{"formula": "tetragonal potassium tetrachloropalladate(II) (K₂PdCl₄)", "sg": "No. 123", "case": "substitutional sodium impurity at the potassium site, sublattice concentration 1/8", "xc": "r2SCAN+rVV10", "ΔE_sub [eV]": 0.6}
{"formula": "C40 tantalum disilicide(0001) surface", "sg": "No. 181", "case": "thickness t = 8.7 Å", "xc": "SevenNet-l3i5 (machine-learned potential)", "specific surface energy [J/m^2]": 1.7}
{"formula": "CuCo2S4", "sg": "Fd-3m", "xc": "GGA-PBEsol", "volume per atom [A^3/atom]": 15, "expt.": "volume 15.14 Å³/atom (diffraction)"}
{"formula": "trigonal HfW₅N₆(101̄0) surface", "sg": "No. 162", "case": "thickness t = 4.3 Å", "xc": "GGA-PBE", "average nearest-neighbor distance ⟨dNN⟩ [angstrom]": 2.094, "distance between the top and bottom atomic planes of the slab [angstrom]": 2.781, "shortest interatomic distance [angstrom]": 2.052}
{"formula": "TiSi", "case": "(100) film, about 10 Å thick", "xc": "vdW-DF2", "vacuum work function [eV]": 2.9}
{"formula": "orthorhombic Cd₃SeS₂(110) surface", "sg": "No. 36", "case": "thickness t = 6.3 Å", "xc": "GGA-PBEsol", "IP [eV]": 6.0}
{"formula": "monoclinic HfSnO₄(010) surface", "sg": "No. 11", "case": "thickness t = 3.5 Å", "xc": "PBE0@PBE", "IP [eV]": 9.4}
{"formula": "rhombohedral GaAlO₃(112̄0) surface", "sg": "No. 161", "case": "thickness t = 9.8 Å", "xc": "HSE06@PBE", "calculated VBM–CBM gap [eV]": 4.0, "expt.": "GaAlO3 (alloy, R-3c): band gap 6.45 eV (film, XPS energy-loss onset)"}
{"formula": "Li2TaNbO6", "sg": "R3", "case": "neutral Ta vacancy, 40-atom cell, from the pure elements", "xc": "PET-OMat-S (machine-learned potential)", "defect formation energy [eV]": 17.3}
{"formula": "trigonal Li₃Al₂GaO₆", "sg": "No. 157", "xc": "HSE06@PBE", "calculated direct band gap [eV]": 3.039}
{"formula": "monoclinic In₂Ga₃AlAs₆", "sg": "No. 8", "xc": "GGA-PBEsol", "calculated VBM–CBM gap [eV]": 0.2}
{"formula": "trigonal ordered W₀.₅Mo₀.₅SSe", "sg": "No. 156", "xc": "GFN1-xTB (tight binding)", "calculated widest DOS gap near the Fermi level EF [eV]": 1.078, "calculated occupied-unoccupied gap [eV]": 1.078, "expt.": "W0.5Mo0.5SSe (alloy, P63/mmc): optical gap 1.74 eV (nanostructure, UV-Vis absorbance)"}
{"formula": "rhombohedral AgAl(112̄0) surface", "sg": "No. 166", "case": "thickness t = 8.9 Å", "xc": "GGA-PBE", "DOS within ~0.2 eV of EF [states/eV per atom]": 0.416}
{"formula": "hexagonal cesium magnesium chloride(112̄0) surface", "sg": "No. 194", "case": "thickness t = 11.2 Å", "xc": "HSE06@PBE", "electron affinity (EA) [eV]": 1.9}
{"formula": "rhombohedral ScInAl₂O₆", "sg": "No. 146", "xc": "GGA-PBE", "conduction-band effective mass [m₀]": 0.40}
{"formula": "GaAlS3", "sg": "C2/m", "xc": "HSE06@PBE", "calculated VBM–CBM gap [eV]": 1.8}
{"formula": "tetragonal calcium carbide (CaC₂)", "sg": "No. 139", "xc": "r²SCAN", "volume per atom [A^3/atom]": 16, "expt.": "CaC2 (P-1): volume 16.32 Å³/atom (diffraction)"}
{"formula": "c-boron nitride(110) surface", "case": "thickness t = 9.0 Å", "xc": "MACE-MPA-0 (machine-learned potential)", "specific surface energy [J/m^2]": 2.9}
{"formula": "orthorhombic ordered Cd₀.₇₅Zn₀.₂₅Te₀.₅Se₀.₅", "sg": "No. 35", "xc": "GGA-PBE", "arithmetic mean of the Voigt and Reuss shear moduli [GPa]": 15.93, "Young's modulus (Voigt–Reuss–Hill average) [GPa]": 42.41, "highest zone-center phonon frequency of the computed cell [cm-1]": 169.6, "enthalpy of mixing ΔH_mix from the P4̄3m end members Cd₃ZnSe₄ and Cd₃ZnTe₄ [meV atom⁻¹]": 14.87, "Poisson's ratio from the Hill-averaged bulk and shear moduli": 0.331, "longitudinal sound velocity vl (polycrystalline) [km/s]": 3.412}
{"formula": "tetragonal ordered Zr₀.₅Ti₀.₅N(110) surface", "sg": "No. 123", "case": "thickness t = 6.6 Å", "xc": "DFT-LDA", "specific surface energy [J/m^2]": 1.7}
{"formula": "zinc blende Si₀.₅Ge₀.₅", "sg": "No. 216", "case": "substitutional antimony impurity at the germanium site, sublattice concentration 1/16", "xc": "GGA-PBE", "ΔE_sub [eV]": 1.1}
{"formula": "trigonal SnSSe", "sg": "No. 156", "case": "substitutional bismuth impurity at the selenium site, -1.2% (0001) epitaxial strain, dopant fraction 1/9", "xc": "DFT-LDA", "remark": "doubtful", "total magnetization of the cell [μB]": 0.001, "largest local magnetic moment (spin contribution) [μB]": 0.000}
{"formula": "orthorhombic VNbO₄", "sg": "No. 65", "xc": "optB88-vdW", "net magnetization [Bohr magnetons per atom]": 0.3}
{"formula": "tetragonal SnSi₂Ge₃", "sg": "No. 119", "case": "+1% biaxial strain in the (001) plane", "xc": "HSE", "calculated widest DOS gap near the Fermi level EF [eV]": 0.856, "calculated occupied-unoccupied gap [eV]": 0.856}
{"formula": "RbF", "sg": "Fm-3m", "case": "(001) surface, 8.2 Å film", "xc": "DFT-LDA", "specific surface energy [J/m^2]": 0.2}
{"formula": "orthorhombic calcium manganite (CaMnO₃)", "sg": "No. 62", "case": "(100) surface plane, thickness t = 10.7 Å", "xc": "DFT-LDA", "remark": "not the ground state", "IP [eV]": 5.8}
{"formula": "B2 NiMn", "sg": "Pm-3m", "case": "(110) surface, 4.1 Å film", "xc": "GGA-PBE", "net magnetization [Bohr magnetons per atom]": 2.3}
{"formula": "wurtzite CdSe", "sg": "P63mc", "xc": "Stillinger-Weber (force field)", "volume per atom [A^3/atom]": 28, "expt.": "volume 28.05 Å³/atom (diffraction)"}
{"formula": "α-ThSi2-type lanthanum disilicide", "sg": "No. 141", "xc": "PET-OMat-S (machine-learned potential)", "formation energy from the elements [eV/atom]": -0.7, "expt.": "formation enthalpy -44.4 kcal/mol (298 K)"}
{"formula": "monoclinic MnFe₆", "sg": "No. 12", "xc": "GGA-PBEsol", "DOS within ~0.2 eV of EF [states/eV per atom]": 1.003, "DOS spin polarization near EF [%]": 49.13, "largest local magnetic moment (spin contribution) [μB]": 2.296}
{"formula": "BiSbSe₃", "case": "two-dimensional crystal", "xc": "r²SCAN", "calculated widest DOS gap near the Fermi level EF [eV]": 0.901, "calculated occupied-unoccupied gap [eV]": 0.901}
{"formula": "monoclinic ordered Ta₀.₅Nb₀.₅Ru₃", "sg": "No. 12", "case": "neutral tantalum vacancy, 32 atoms per supercell, pure elements as reference", "xc": "r2SCAN+SOC", "remark": "doubtful: it includes the strain energy of another functional's geometry", "defect formation energy [eV]": 3.9}